First-principles data

With PBEsol+DMFT at 600 K, paramagnetic, we obtain for olivine-type NiLiPO4 a largest instantaneous local moment along one axis by DMFT of 1.92 μB, a paramagnet's largest lasting local moment along one axis by DMFT of 1.90 μB and a gap of the paramagnet by DMFT of 6.3 eV. Experimentally, NiLiPO4 (Pnma) has an optical gap of 5.1 eV (powder, main absorption edge in diffuse reflectance).
Calculations on cubic Fe2GeO4 [Fd-3m, cubic] with PBEsol+DMFT at 600 K, paramagnetic yield a largest instantaneous local moment along one axis by DMFT of 3.88 μB, a paramagnet's largest lasting local moment along one axis by DMFT of 3.86 μB and a gap of the paramagnet by DMFT of 1.8 eV. Experiment gives it an optical gap of 2.3 eV (spinel, single crystal, approximate, optical absorption edge).
Calculations on ZnNi2O4 [I41/a] with r²SCAN+DMFT at 600 K, paramagnetic yield a largest instantaneous local moment along one axis by DMFT of 1.31 μB and a paramagnet's largest lasting local moment along one axis by DMFT of 0.97 μB.
Calculations on CCTO (Ti4Cu3CaO12) with r²SCAN+DMFT at 600 K, paramagnetic yield a largest instantaneous local moment along one axis by DMFT of 0.92 μB and a paramagnet's largest lasting local moment along one axis by DMFT of 0.81 μB.
Calculations on triclinic V2NiTe2O10 [P-1, triclinic] with PBEsol+DMFT at 600 K, paramagnetic yield a largest instantaneous local moment along one axis by DMFT of 1.88 μB, a paramagnet's largest lasting local moment along one axis by DMFT of 1.82 μB and a gap of the paramagnet by DMFT of 2.08 eV.
With PBEsol+DMFT at 600 K, paramagnetic, we obtain for cubic perovskite MnRbF3 a largest instantaneous local moment along one axis by DMFT of 4.92 μB, a paramagnet's largest lasting local moment along one axis by DMFT of 4.91 μB and a gap of the paramagnet by DMFT of 6.26 eV.
Calculations on triclinic CuPbF6 [P-1, triclinic] with r²SCAN+DMFT at 600 K, paramagnetic yield a largest instantaneous local moment along one axis by DMFT of 0.99 μB and a paramagnet's largest lasting local moment along one axis by DMFT of 0.96 μB.
With r²SCAN+DMFT at 600 K, paramagnetic, we obtain for wolframite WNiO4 a largest instantaneous local moment along one axis by DMFT of 1.90 μB, a paramagnet's largest lasting local moment along one axis by DMFT of 1.85 μB and a gap of the paramagnet by DMFT of 3.6 eV. In experiments on it, the band gap is 2.97 eV (wolframite).
Calculations on tetragonal FeBiO3 with PBEsol+DMFT at 600 K, paramagnetic yield a largest instantaneous local moment along one axis by DMFT of 4.70 μB, a paramagnet's largest lasting local moment along one axis by DMFT of 4.67 μB and a gap of the paramagnet by DMFT of 2.0 eV.
With r²SCAN+DMFT at 600 K, paramagnetic, we obtain for Ba2VO4 [P21/c] a largest instantaneous local moment along one axis by DMFT of 1.54 μB and a paramagnet's largest lasting local moment along one axis by DMFT of 0.94 μB.
Calculations on orthorhombic VDyO3 [Pnma, orthorhombic] with PBEsol+DMFT at 600 K, paramagnetic (remark: 4f moments left out; 4f levels left out) yield a largest instantaneous local moment along one axis by DMFT of 2.14 μB, a paramagnet's largest lasting local moment along one axis by DMFT of 1.92 μB and a gap of the paramagnet by DMFT of 0.99 eV.
With PBEsol+DMFT at 600 K, paramagnetic, we obtain for wolframite-type WMnO4 a largest instantaneous local moment along one axis by DMFT of 4.83 μB, a paramagnet's largest lasting local moment along one axis by DMFT of 4.80 μB and a gap of the paramagnet by DMFT of 2.75 eV.
With r²SCAN+DMFT at 600 K, paramagnetic, we obtain for tetragonal Ru2Ba3O7 [I4/mmm, tetragonal] a largest instantaneous local moment along one axis by DMFT of 1.81 μB, a paramagnet's largest lasting local moment along one axis by DMFT of 1.16 μB and a paramagnet's gap by DMFT of 0.0 eV.
Calculations on SrLaNiRuO6 [Pc] with PBEsol+DMFT at 600 K, paramagnetic yield a largest instantaneous local moment along one axis by DMFT of 2.77 μB, a paramagnet's largest lasting local moment along one axis by DMFT of 2.48 μB and a gap of the paramagnet by DMFT of 1.5 eV.
Calculations on PdCr2O6 [Pnnm] with PBEsol+DMFT at 600 K, paramagnetic yield a largest instantaneous local moment along one axis by DMFT of 2.33 μB, a paramagnet's largest lasting local moment along one axis by DMFT of 1.91 μB and a gap of the paramagnet by DMFT of 0.0 eV.
Calculations on tetragonal MnCa4O5 [I4/m, tetragonal] with PBEsol+DMFT at 600 K, paramagnetic yield a largest instantaneous local moment along one axis by DMFT of 4.88 μB, a paramagnet's largest lasting local moment along one axis by DMFT of 4.86 μB and a gap of the paramagnet by DMFT of 4.55 eV.
Calculations on monoclinic Mn3P2O8 [P21/c, monoclinic] with PBEsol+DMFT at 600 K, paramagnetic yield a largest instantaneous local moment along one axis by DMFT of 4.89 μB, a paramagnet's largest lasting local moment along one axis by DMFT of 4.88 μB and a gap of the paramagnet by DMFT of 5.21 eV.
With r²SCAN+DMFT at 600 K, paramagnetic, we obtain for rhombohedral NiZnLa2O6 [R-3, rhombohedral] a largest instantaneous local moment along one axis by DMFT of 1.17 μB, a paramagnet's largest lasting local moment along one axis by DMFT of 0.00 μB and a gap of the paramagnet by DMFT of 1.47 eV.
Calculations on rhombohedral Ti2MnZnO6 [R3, rhombohedral] with PBEsol+DMFT at 600 K, paramagnetic yield a largest instantaneous local moment along one axis by DMFT of 4.81 μB, a paramagnet's largest lasting local moment along one axis by DMFT of 4.79 μB and a gap of the paramagnet by DMFT of 2.74 eV.
Calculations on orthorhombic MnBaGeS4 [Fdd2, orthorhombic] with PBEsol+DMFT at 600 K, paramagnetic yield a largest instantaneous local moment along one axis by DMFT of 4.79 μB, a paramagnet's largest lasting local moment along one axis by DMFT of 4.76 μB and a gap of the paramagnet by DMFT of 2.59 eV.
Calculations on trigonal Ru2BiO6 [P-31m, trigonal] with PBEsol+DMFT at 600 K, paramagnetic yield a largest instantaneous local moment along one axis by DMFT of 2.17 μB, a paramagnet's largest lasting local moment along one axis by DMFT of 1.70 μB and a paramagnet's gap by DMFT of 0.0 eV.
Calculations on popovite (Cu5O10As2) with PBEsol+DMFT at 600 K, paramagnetic yield a largest instantaneous local moment along one axis by DMFT of 0.95 μB and a paramagnet's largest lasting local moment along one axis by DMFT of 0.89 μB.
With PBEsol+DMFT at 600 K, paramagnetic, we obtain for AlVO3 [R-3] a largest instantaneous local moment along one axis by DMFT of 2.15 μB, a paramagnet's largest lasting local moment along one axis by DMFT of 1.93 μB and a gap of the paramagnet by DMFT of 0.73 eV.
Calculations on monoclinic RbMnF4·H2O [C2/c, monoclinic] with PBEsol+DMFT at 600 K, paramagnetic yield a largest instantaneous local moment along one axis by DMFT of 3.97 μB, a paramagnet's largest lasting local moment along one axis by DMFT of 3.92 μB and a gap of the paramagnet by DMFT of 2.32 eV.
With PBEsol+DMFT at 600 K, paramagnetic, we obtain for monoclinic VGa4O8 [C2/m, monoclinic] a largest instantaneous local moment along one axis by DMFT of 1.54 μB, a paramagnet's largest lasting local moment along one axis by DMFT of 1.01 μB and a gap of the paramagnet by DMFT of 0.67 eV.
With PBEsol+DMFT at 600 K, paramagnetic, we obtain for triclinic Mn3Ca3N5 [P-1, triclinic] a largest instantaneous local moment along one axis by DMFT of 4.21 μB, a paramagnet's largest lasting local moment along one axis by DMFT of 4.09 μB and a paramagnet's gap by DMFT of 0.0 eV.
Calculations on BaEr2CoO5 [Immm] with PBEsol+DMFT at 600 K, paramagnetic (remark: 4f moments left out; 4f levels left out) yield a largest instantaneous local moment along one axis by DMFT of 2.86 μB, a paramagnet's largest lasting local moment along one axis by DMFT of 2.82 μB and a gap of the paramagnet by DMFT of 2.27 eV.
With PBEsol+DMFT at 600 K, paramagnetic, we obtain for monoclinic V6O13 [C2/m, monoclinic] a largest instantaneous local moment along one axis by DMFT of 1.65 μB, a paramagnet's largest lasting local moment along one axis by DMFT of 0.95 μB and a gap of the paramagnet by DMFT of 0.0 eV. When V6O13 (phase not stated) is measured, the band gap is 0.12 eV (100 K, insulating phase, approximate, angle-integrated photoemission gap, soft X-ray photoemission).
With r²SCAN+DMFT at 600 K, paramagnetic, we obtain for ZnV3O8 [Iba2] a largest instantaneous local moment along one axis by DMFT of 1.59 μB, a paramagnet's largest lasting local moment along one axis by DMFT of 0.97 μB and a gap of the paramagnet by DMFT of 1.2 eV.
With PBEsol+DMFT at 600 K, paramagnetic, we obtain for murdochite-type MnMg6O8 a largest instantaneous local moment along one axis by DMFT of 3.20 μB and a paramagnet's largest lasting local moment along one axis by DMFT of 3.00 μB.
With PBEsol+DMFT at 600 K, paramagnetic, we obtain for Nd2Ti2O7 [P21] (remark: 4f moments left out) a largest instantaneous local moment along one axis by DMFT of 1.18 μB and a paramagnet's largest lasting local moment along one axis by DMFT of 0.03 μB.
Calculations on triclinic Ti4O7 [P1, triclinic] with PBEsol+DMFT at 600 K, paramagnetic yield a largest instantaneous local moment along one axis by DMFT of 1.38 μB, a paramagnet's largest lasting local moment along one axis by DMFT of 0.94 μB and a gap of the paramagnet by DMFT of 0.59 eV. When Ti4O7 (phase not stated) is measured, the optical gap is 0.25 eV (low-temperature phase, approximate, optical absorption onset).